Compound & Symmetry & Case & lab value & Functional & Remark & Result \\
\hline
MgFeF4 & C2/c & (001) surface, 5.3 Å film & - & BEEF-vdW & - & calculated band gap 0.3 eV \\
monoclinic Zr₆AlGa₂N₃ & C2/m & - & - & DFT-LDA & - & electronic DOS in a window of about ±0.4 eV centered on the Fermi energy 0.384 states/eV per atom \\
hexagonal Ru₄Pt & P6₃/mmc & - & - & HSE & - & calculated band gap 0.0 eV \\
orthorhombic ordered AlP₀.₅As₀.₅ & Pca2₁ & - & - & r²SCAN & - & unit cell dimension a 6.840 Å; lattice parameter b 6.845 Å; c-axis length 6.839 Å \\
tetragonal ordered Mg₀.₂Zn₀.₈Rh & P4/mmm & Ga replacing Zn (site 2 of 2), on 1 of 16 sublattice sites & - & r²SCAN & doubtful: the average over energy may be far from the value at the Fermi level itself, and can even change the other way & electronic DOS in a window of about ±0.4 eV centered on the Fermi energy 0.659 states/eV per atom \\
tetragonal ZrTe & P4/nmm & sheet, 3 monolayers & - & r2SCAN+rVV10 & - & energy of cleavage 0.5 J m-2 \\
tetragonal YGa₅Al & P4/mmm & neutral Ga on the Y site, 28-atom supercell, referenced to the pure elements & - & GGA-PBEsol & - & defect formation energy 2.5 eV \\
Ag2HgSiSe3Te & Cm & (010) surface, 4.2 Å film & - & GGA-PBEsol & - & conduction band minimum below the vacuum level 4.0 eV \\
In3Al2P2As3 & Imm2 & (100) surface, 8.2 Å film & - & HSE & - & surface formation energy 0.7 J m-2 \\
smirnite (Bi₂TeO₅) & - & Ga replacing Te, on 1 of 4 sublattice sites & undoped Bi2TeO5 (Aem2): band gap = 3.21 eV & r2SCAN+D3(BJ) & - & calculated max. energy gap near E_F 2.474 eV; calculated ε(lowest unoccupied) − ε(highest occupied) 0.305 eV \\
monoclinic AgTeI (010) & C2/m & slab thickness = 4.2 Å & - & r²SCAN & doubtful: it includes the strain energy of another functional's geometry & surface formation energy 0.3 J m-2 \\
monoclinic La₂S₃ (010) & C2/m & slab thickness = 12.6 Å & - & HISS & - & ionisation energy 5.9 eV \\
monoclinic Sc₃SiSe & P2₁/m & - & - & GGA-PBEsol & - & electronic DOS in a window of about ±0.2 eV centered on the Fermi energy 1.007 states/eV per atom; Hill-averaged shear modulus G_H 40.96 GPa; Hill Young's modulus E_H 104.3 GPa; ν_VRH 0.274; polycrystalline longitudinal elastic wave velocity v_l 5.881 km/s; transverse sound velocity v_t of the polycrystalline aggregate 3.284 km/s \\
rhombohedral ordered In₀.₂Ga₀.₈P (112̄0) & R3m & slab thickness = 5.9 Å & - & HSE & - & surface formation energy 0.8 J m-2 \\
tetragonal Ti₂Ru & I4/mmm & Ta replacing Ti, on 1 of 18 sublattice sites & - & GGA-PBEsol & - & electronic DOS in a window of about ±0.4 eV centered on the Fermi energy 0.922 states/eV per atom \\
monoclinic Ga₆N₃P₂As & Pm & B replacing Ga (site 4 of 6), on 1 of 12 sublattice sites & - & r2SCAN+D3(BJ) & - & electronic DOS in a window of about ±0.4 eV centered on the Fermi energy 0.028 states/eV per atom \\
monoclinic Pb₃S₂Se (010) & C2/c & slab thickness = 12.7 Å & - & GGA-PBEsol & - & ionisation energy 4.6 eV \\
rhombohedral HgSnBi₂ (112̄0) & R3̄m & slab thickness = 6.6 Å & - & PET-OMat-S (machine-learned potential) & - & surface formation energy 0.3 J m-2 \\
MgHfCuZn & F-43m & (110) surface, 9.0 Å film & - & r²SCAN & - & electronic DOS in a window of about ±0.2 eV centered on the Fermi energy 0.479 states/eV per atom \\
Ba2PtPd & P21/m & (010) surface, 4.6 Å film & - & r²SCAN & - & E_vac − E_F 1.9 eV \\
cubic Rb₂ReI₆ (111) & Fm3̄m & slab thickness = 13.0 Å & - & HSE12 & not the ground state & ionisation energy 6.3 eV \\
tetragonal TaSn₂ & I4/mcm & - & - & GGA-PBEsol & - & bulk modulus B 113 GPa \\
Si & P21/m & - & Si (α): density = 2.33 g/cm³ (298 K) & HSE & - & unit cell dimension a 6.131 Å; lattice parameter b 3.846 Å; c-axis length 9.081 Å; ρ_calc 2.254 g cm⁻³; average nearest-neighbour interatomic distance 2.334 Å; conventional-cell β 104.9 ° \\
rhombohedral ordered In₀.₅Ga₀.₅MnO₃ & R3 & Si replacing Ga, on 1 of 4 sublattice sites & - & r²SCAN & - & unit cell dimension a 5.110 Å; c-axis length 14.04 Å; average nearest-neighbor distance at the 6-coordinate dopant site 1.819 Å; relative change in mean atomic volume -0.521 % \\
tetragonal NbPd₈ & I4/mmm & - & - & rev-vdW-DF2 & - & electronic DOS in a window of about ±0.2 eV centered on the Fermi energy 0.822 states/eV per atom \\
orthorhombic ordered Mg₀.₂₅Cd₀.₂₅Zn₀.₅O & Pmm2 & neutral Zn monovacancy, 32-atom supercell, referenced to the pure elements & - & HSE & doubtful: it includes the strain energy of another functional's geometry & defect formation energy 7.3 eV \\
rhombohedral Mo₂GaC (112̄0) & R3m & slab thickness = 6.0 Å & - & r²SCAN & - & electronic DOS in a window of about ±0.2 eV centered on the Fermi energy 0.804 states/eV per atom \\
monoclinic YScPt₂Ag₂ & Pm & - & - & HSE & - & electronic DOS in a window of about ±0.4 eV centered on the Fermi energy 0.412 states/eV per atom; YPtAg–ScPtAg mixing energy (Cmcm endmembers as reference) 19.60 meV atom⁻¹ \\
SbSe₂ & - & Si replacing Sb in a sheet, on 1 of 12 sublattice sites & - & HSE & - & E_vac − E_F 5.5 eV \\
tetragonal Mn₃Co₄Pt & P4̄m2 & Ga replacing Co (site 3 of 3), on 1 of 16 sublattice sites & - & r²SCAN & doubtful: the run may have ended in a false, metastable or unconverged electronic or spin state & electronic DOS in a window of about ±0.4 eV centered on the Fermi energy 0.536 states/eV per atom; spin polarisation in the vicinity of the Fermi level -34.69 %; total magnetic moment per cell 21.61 μ_B \\
monoclinic MoW₂Mn₆Si₃ & C2/m & - & - & r²SCAN & - & E_f -0.1 eV atom⁻¹ \\
hexagonal NbC & P6̄m2 & - & NbC (cubic, Fm-3m): Poisson's ratio = 0.22 (293 K) & SevenNet-l3i5 (machine-learned potential) & - & elastic stiffness coefficient c44 111.8 GPa; ν_VRH 0.303 \\